Computed values

Crystal; Symmetry; Case; Theory; Remark; Result; observed
Ga₂O₆V₇; C2/m; -; DFT-r2SCAN; doubtful: a missing or small moment may come from starting with too little spin, or none; average distance from the V site to its first coordination shell 1.999 Å; -
Ga₃In₂P₅; Cm; -; PET-OMat-S (machine-learned potential); -; B0 68 GPa; -
gold trichloride (AuCl₃); P2₁/c; under 4 GPa; DFT (LDA); doubtful; harmonic average of the effective mass of holes over crystal directions 2.052 m₀; -
C15 Cr₂Zr; Fd3̄m; -1.5% equibiaxial strain in (111); DFT-r2SCAN; -; volume 14.7 Å3/atom; unstrained Cr2Zr (Fd-3m): volume = 15.65 Å³/atom (diffraction)
F₆HfInNa; P312; -; BLYP; -; volume 19.8 Å3/atom; -
Cr₇Si; Pm3̄; -; DFT (LDA); -; ΔEf -0.13 eV per atom; -
BaAuP; I-4m2; on the lattice of SrAuP; PET-OMat-S (machine-learned potential); -; "elastic constant C44 33.24 GPa; νH 0.316; isotropic aggregate VP 3.999 km/s; polycrystalline shear wave velocity 2.076 km/s; θD from elastic constants 240.6 K"; -
NaO2Cl; C2/c; -; DFT-PBEsol; -; "a-axis lattice constant 6.521 Å; lattice parameter b 6.427 Å; unit cell dimension c 6.435 Å; D_calc 2.515 g/cm^3; mean nearest-neighbour (NN) spacing 1.782 Å; lattice angle β of the conventional cell 117.7 deg"; b = 6.442 Å (diffraction, on the paper's own axes), density = 2.468 g/cm³